Simulation summary

[MACE-MPA-0 (machine-learned potential)] TaNbMo2P4 (space group Amm2), biaxially strained by -1.5% in the (001) plane: elastic strain energy = 9.109 meV atom⁻¹, mean biaxial stress (tension positive) = -6.700 GPa
[PBE] W2SiC (space group P4/mmm): wavenumber of the lowest-lying optical phonon at the Brillouin zone centre (negative if imaginary) = -145.6 1/cm
[PBE] MnGa2Al (space group Fm-3m) (remark: not the ground state): formation energy per atom = 0.15 eV/atom
[PBE+D3(BJ)] TaSe2 (tantalum diselenide) (space group R-3m): V/N = 21.5 Å³ per atom [lab value: TaSe2 (P63/mmc): volume = 21.58 Å³/atom (diffraction)]
[PET-OMAD-S (machine-learned potential)] InScN2 (space group P-4m2): V/N = 14.8 Å³ per atom
[LDA] Cu (copper): C44 = 114.2 GPa, polycrystalline Poisson's ratio ν (Hill average) = 0.342, longitudinal sound speed in the polycrystalline material = 5.531 km/s, transverse elastic wave velocity in the polycrystal = 2.713 km/s, elastic Debye temperature θ_D = 409.1 K [lab value: C44 = 75.4 GPa (fcc), Poisson's ratio = 0.34 (isotropic), longitudinal speed of sound = 5 km/s (298 K), transverse speed of sound = 2.27 km/s (298 K), Debye temperature = 320 K (calorimetric)]
[PBE] La2YAl3O9 (space group P4/mmm), biaxially strained by +0.75% in the (001) plane: electron band mass = 0.56 mₑ
[PET-OMat-S (machine-learned potential)] LiCaPb (space group P-6m2): formation energy per atom = -0.47 eV/atom
[rev-vdW-DF2] Ge2BiSbS5 (space group R3m), -0.8% axial strain in the [0001] direction: elastic strain energy = 0.212 meV atom⁻¹, uniaxial stress (tension positive) = -0.292 GPa
[HSE06@PBE] AuSi2N3 (space group Cmc21), +2.4% biaxial strain in the (100) plane, other dimensions held: calculated E_g^dir = 2.811 eV
[rVV10] SnGeSSe (space group Pm), biaxially strained by -1.5% in the (001) plane: V/N = 25.1 Å³ per atom
[PBE+D3(BJ)] BaI2 (barium iodide) (space group P-3m1): calculated band gap E_g = 3.46 eV
[GFN1-xTB (tight binding)] ZrSi3C4 (space group P3m1): V/N = 12.8 Å³ per atom
[r²SCAN+D3(BJ)] wurtzite cadmium telluride: calculated E_g^dir = 1.278 eV [lab value: CdTe (P63mc): band gap = 1.47 eV (film, UV-Vis absorption)]
[PBEsol] SrHfBi2Sb4 (space group P4/mmm), biaxially strained by +2% in the (001) plane (remark: doubtful): D(E_F) = 0.570 states/eV per atom, elastic strain energy = 1.909 meV atom⁻¹
[EAM (force field)] Co2AgCu (space group R3m), +2% biaxial strain parallel to (0001), zero out-of-plane strain: elastic strain energy = 9.818 meV atom⁻¹, mean biaxial stress (tension positive) = 5.776 GPa
[PBEsol] Sr2ZrRuO6 (space group C2/m), +3% axial strain in the [100] direction: calculated band gap E_g = 0.00 eV
[PET-OMat-S (machine-learned potential)] HfZrIn6 (space group I4mm): formation energy per atom = -0.15 eV/atom
[PBE] Hf6BSn2 (space group P-62m): density = 12.10 g/cm3, ⟨d_NN⟩ = 2.758 Å, unit-cell parameter a = 7.585 Å, c-axis lattice parameter = 3.635 Å, average Hf-site bond length (first coordination sphere) = 2.946 Å
[PW91] LiGaO2 (lithium gallium oxide) (space group P4/mmm), -0.8% axial strain in the [001] direction: calculated E_g^dir = 1.772 eV [lab value: unstrained LiGaO2 (orthorhombic, Pna21): band gap = 5.6 eV]
[PBEsol] SrRuO3 (space group Imma): V/N = 11.9 Å³ per atom [lab value: SrRuO3 (Pnma): volume = 12.08 Å³/atom (diffraction)]
[HSE06] luzonite Ga3AlAs4, at 4 gigapascals: calculated band gap E_g = 2.00 eV [lab value: Ga0.75Al0.25As (alloy, F-43m): band gap = 1.81 eV (film, 300 K, direct, reflectivity)]
[HSE06@PBE] chalcopyrite AgGaS2 (space group I-42d), started as Cc: calculated band gap E_g = 2.17 eV [lab value: band gap = 2.7 eV]
[PBEsol] Rb2PdAgF6 (space group I4/mmm): density of states N(E) averaged over approximately E_F ± 0.2 eV = 0.348 states/eV per atom
[GFN1-xTB (tight binding)] WMoS2Se2 (space group P3m1): V/N = 18.3 Å³ per atom
[PBE] CaGa2 (space group P63/mmc), at 0.5 gigapascals: density of states N(E) averaged over approximately E_F ± 0.2 eV = 0.139 states/eV per atom
[PBE] CaV2O6 (calcium metavanadate) (space group C2/m): V/N = 15.7 Å³ per atom
[PET-OMAD-S (machine-learned potential)] HfZrTi2N4 (space group Cmmm): formation energy per atom = -1.91 eV/atom
[PBEsol] BaSrTi2O6 (BST50) (space group P4mm) (remark: doubtful: it includes the strain energy of another functional's geometry): formation energy per atom = -3.20 eV/atom
[PBE] WO3 (tungsten(VI) oxide) (space group P1), -2.25% biaxial strain parallel to (001), zero out-of-plane strain (remark: doubtful): electron band mass = 4.41 mₑ [lab value: unstrained WO3 (P21/c): electron mass = 0.9 m_e (298 K, approximate value)]
[PBE+D3(BJ)] Ti2Sn3S5Se5 (space group P3m1), biaxially strained by +3% in the (0001) plane: lattice strain perpendicular to the (0001) planes = -2.494 %
[PBEsol] BiAl3O6 (space group Pm): electron band mass = 0.82 mₑ